First-principles data

trigonal HgO (space group P3$_2$21), +3% equibiaxial strain in (11$\bar{2}$0) | rVV10 | E$_{strained}$ − E$_{unstrained}$: 5.861 meV/atom | mean in-plane stress (negative in compression): 1.841 GPa
monoclinic PbSnGe$_4$S$_2$Te$_4$ (space group Cm), +1.5% equibiaxial strain in (001) | PBEsol | E$_{strained}$ − E$_{unstrained}$: 2.282 meV/atom | mean in-plane stress (negative in compression): 0.920 GPa
Au5Sn (space group R32) | vdW-DF-cx | N(E) within ~0.2 eV of E$_F$: 0.273 states/eV per atom
monoclinic Rb$_2$CN$_2$ (space group C2/m) | r2SCAN | ε$_s$: 7
tetragonal Sn$_3$Si$_7$ (space group I$\bar{4}$m2) | r2SCAN | volume per atom: 24 A^3/atom
α-Zn2V2O7 (space group C2/c), +3% biaxial strain in the (001) plane | r2SCAN | theoretical bandgap energy: 2.9 eV
AuPt (space group P-6m2) | PBEsol (remark: without LO-TO splitting) | highest optical phonon frequency at Γ: 132 cm⁻¹
rhombohedral Lu$_6$TeO$_{12}$ (space group R$\bar{3}$), using the Y$_6$TeO$_{12}$ cell parameters | HSE06 | theoretical smallest valence-to-conduction band gap at the same k-point: 4.678 eV
triclinic InNa$_3$I$_2$Cl$_4$ (space group P$\bar{1}$), biaxially strained by +3% in the (001) plane, cell otherwise fixed | PET-OMAD-S+D3(BJ) (machine-learned potential) | E$_{strained}$ − E$_{unstrained}$: 6.873 meV/atom | mean in-plane stress (negative in compression): 1.227 GPa
CoIn2 (space group I4/mcm) | PET-OMat-S (machine-learned potential) | volume per atom: 19 A^3/atom; vs lab value: CoIn2 (Fddd): volume = 18.46 Å³/atom (diffraction)
tetragonal Rb$_4$SSe (space group P4/mmm), +0.5% equibiaxial strain in (001) | GAM | volume per atom: 43 A^3/atom
tetragonal InNaCs$_2$Br$_5$Cl (space group I4mm) | r2SCAN | volume per atom: 34 A^3/atom